Simulation summary

Calculations on CdIn2SiO6 [R3] with MACE-MPA-0+D3(BJ) (machine-learned potential) yield a modulus of rigidity (Hill average) of 64.93 GPa, a VRH-averaged elastic modulus E of 171.9 GPa, a C11 of 295.2 GPa, a C12 of 152.1 GPa, a C13 of 94.22 GPa and a C33 of 222.8 GPa. Calculations on rhombohedral CaAgSeCl [R-3m] (+3% biaxial strain in the (0001) plane, other dimensions held) with r2SCAN+D3(BJ) yield a lowest ω_opt(Γ) (< 0 if imaginary) of 40.65 1/cm. With TASK, we obtain for tetragonal Al3PAs2 [I-4m2] a calculated band gap of 2.40 eV. Calculations on trigonal Hf2SnS4Se2 [P-3m1] with vdW-DF-cx (remark: doubtful: the gap is so narrow that the bands may be inverted) yield a harmonic average of the effective mass of holes over crystal directions of 0.556 m_e. With GGA-PBEsol, we obtain for trigonal NaCuCdS2 [P3m1] a formation energy from the elements of -0.65 eV/atom. With MACE-MPA-0 (machine-learned potential), we obtain for orthorhombic YTaN2O [Fmm2] an atomic volume of 12.8 Å³ per atom. Calculations on tetragonal BaPtZn2Ga [I4mm] with HSE yield a calculated band gap of 0.00 eV. Calculations on orthorhombic zirconium germanate [Cmmm] (+3% biaxial strain in the (001) plane) with GAM yield an energy difference ΔE with respect to the unstrained lattice of 17.28 meV/atom and a half-trace of the in-plane stress tensor (compression negative) of 8.022 GPa. Calculations on trigonal Ta2SiGe3 [P3m1] with optB86b-vdW yield an atomic volume of 23.2 Å³ per atom. Calculations on monoclinic SnBr2I2 [C2/c] with PBEsol+D3(BJ) (remark: doubtful) yield a harmonic average of the effective mass of holes over crystal directions of 0.662 m_e. Calculations on tetragonal TiTa2W5 [I4/mmm] with mBEEF yield a formation energy from the elements of -0.08 eV/atom. Calculations on orthorhombic tantalum disilicide [Fddd] (+2.25% shear strain between [100] and [001]) with SevenNet-0 (machine-learned potential) yield a lowest ω_opt(Γ) (< 0 if imaginary) of 94.30 1/cm. Calculations on tetragonal LiCa2NSe [P4/mmm] (on the lattice of LiCa2NTe) with WC yield a calculated E_g (direct) of 0.872 eV. Calculations on LiO3 [Imm2] with SCAN+rVV10 yield an atomic volume of 9.0 Å³ per atom. Experimentally, LiO3 (Imm2) has a volume of 9.78 Å³/atom (diffraction). With GGA-PBEsol, we obtain for monoclinic In2Ga2AlAs2P3 [Cm] a m_e* of 0.07 m_e. Calculations on CuPt-ordered GaAlAs2 with vdW-DF3-opt2 yield an atomic volume of 23.2 Å³ per atom.